When the Tb-Ni-Ir compound Tb$_2$NiIr [P2$_1$/m] is calculated with DFT-r2SCAN, the volume is 20.7 Å³ per atom.
When RbSb2Se4 [P-1] is calculated with DFT-r2SCAN, the volume is 31.6 Å³ per atom.
We ran DFT-r2SCAN on CaCu3Ti4O12 [Im-3] and found that its volume is 10.1 Å³ per atom. In the lab, it shows a volume of 10.01 Å³/atom (diffraction).
When the silver magnesium aluminum sulfide AgMg$_2$AlS$_4$ [I$\bar{4}$2m] is calculated with HSE06+D3, the volume is 21.2 Å³ per atom.
We ran DFT-r2SCAN on the Ti-Nb compound Ti$_3$Nb [Fm$\bar{3}$m] and found that its volume is 17.7 Å³ per atom.
We ran DFT-r2SCAN on the strontium gallium phosphide Sr$_3$Ga$_2$P$_4$ [C2/c] and found that its volume is 25.0 Å³ per atom.
When the Fe-Al compound Fe$_5$Al$_6$ [I4/mmm] is calculated with DFT-r2SCAN, the volume is 12.3 Å³ per atom.
When θ-CuAl2 [I4/mcm] is calculated with DFT-r2SCAN, the volume is 14.4 Å³ per atom. As measured, it has a volume of 14.96 Å³/atom (diffraction).
We ran DFT-HSE06 on Zn$_2$TeSe [I$\bar{4}$2d] and found that its volume is 25.9 Å³ per atom.
We ran r2SCAN+U on MgV13O18 [P1] and found that its volume is 10.8 Å³ per atom.
When TlGa(SO$_4$)$_2$ [P321] is calculated with r2SCAN+U, the volume is 14.5 Å³ per atom.
We ran r2SCAN+U on the barium manganese ruthenium oxide Ba$_3$Mn$_2$RuO$_9$ [Cm] and found that its volume is 13.6 Å³ per atom.
We ran r2SCAN+U on the magnesium zinc nickel oxide Mg$_{30}$ZnNiO$_{32}$ [P4/mmm] and found that its volume is 9.3 Å³ per atom.
We ran r2SCAN+U on the palladium niobium oxide PdNb$_2$O$_6$ [C2/c] and found that its volume is 15.4 Å³ per atom.
When the iron gallium sulfide FeGa$_2$S$_4$ [P$\bar{3}$m1] is calculated with r2SCAN+rVV10, the volume is 19.9 Å³ per atom. In experiments on it, the volume is 19.91 Å³/atom (diffraction).
When the magnesium platinum oxide Mg$_2$PtO$_4$ [Imma] is calculated with DFT-r2SCAN, the volume is 11.1 Å³ per atom.